SnP2S7 in C2 by r2SCAN+rVV10 → mean atomic volume 26.3 Å^3/atom
β-MnO2 in P42/mnm by r2SCAN meta-GGA → spin polarisation of the current along its most favourable direction 0.00 %, maximum altermagnetic splitting ΔE_max 0.00 eV, average altermagnetic (AM) splitting of opposite-spin bands 0.000 eV, stabilization energy of the best altermagnetic state over the best non-altermagnetic state -2.4 meV per magnetic atom
andalusite-type Al2GeO5 by HSE06 hybrid DFT → theoretical minimum direct energy gap 5.72 eV, theoretical band gap with SOC 5.72 eV
LaTiGe3 in P63/mmc, No. 194, temperature: melting, phases: both by ab initio molecular dynamics (r2SCAN, at a learned potential's melting point) → volume of the solid at the calculated melting point from ab initio molecular dynamics 21.54 Å^3/atom
MgNiFeRuO6 in R3 by r2SCAN meta-GGA → energy gain ΔE of the lowest spin order identified, collinear or noncollinear, vs. the candidate's own order 0.0 meV per magnetic atom, noncollinear stabilization energy with the crystal structure held fixed 0.0 meV per magnetic atom, energy lowering from the most stable collinear to a non-collinear spin structure 0.0 meV per magnetic atom, noncoplanar energy gain ΔE vs. the lowest collinear or coplanar spin arrangement 0.0 meV per magnetic atom, energy of the FM state above the lowest magnetic order (collinear or noncollinear) 182 meV per magnetic atom, net magnetization μ₀M with unconstrained spin directions 0.00 T
La3Ag3Al2 in P-62m, No. 189 by r2SCAN meta-GGA → maximum local magnetic moment 0.14 μ_B, magnetic polarization J 0.08 T, modulus of the electron spin polarization P(EF) 15 %, E(lowest non-FM order) − E(FM) 7 meV per magnetic atom
In2GeS in I-42d, No. 122 by r2SCAN+rVV10 → enthalpy of formation -0.33 eV per atom
SrInO2(NO2) in P21/m, No. 11 by r2SCAN meta-GGA → density 4.76 g/cm3, ΔE vs. competing phases 147 meV atom⁻¹, atomisation energy per atom 4.50 eV per atom
YCr in P4/nmm, No. 129 by r2SCAN meta-GGA → mean atomic volume 24.1 Å^3/atom
Zr7C2 in C2/m, No. 12 by r2SCAN meta-GGA → density 6.24 g/cm3, ΔE vs. competing phases 89 meV atom⁻¹, atomisation energy per atom 6.52 eV per atom, DOS at the Fermi level 0.91 per eV per atom
VO(OH) (vanadium(III) oxide hydroxide) in Pmn21, No. 31 by r2SCAN meta-GGA (remark: not an altermagnet) → spin polarisation of the current along its most favourable direction 0.00 %, maximum altermagnetic splitting ΔE_max 0.00 eV, average altermagnetic (AM) splitting of opposite-spin bands 0.000 eV
W3Ru3Cd in Cm, No. 8 by r2SCAN meta-GGA → ΔE vs. competing phases 76 meV atom⁻¹, atomisation energy per atom 6.22 eV per atom, DOS at the Fermi level 0.69 per eV per atom
Co5Ge2 in C2/m by r2SCAN meta-GGA → density 9.05 g/cm3, atomisation energy per atom 4.43 eV per atom, DOS at the Fermi level 0.748 per eV per atom
Mn2Ir2Al in I4/mmm, No. 139 by r2SCAN meta-GGA → enthalpy of formation -0.64 eV per atom
CaPb(AsO4)2 in I-4m2, No. 119 by r2SCAN meta-GGA → enthalpy of formation -1.63 eV per atom
NaSnAs in P63mc, No. 186 by HSE06 with spin-orbit coupling → theoretical energy gap 0.57 eV; vs expt.: band gap = 0.65 eV (powder, diffuse reflectance)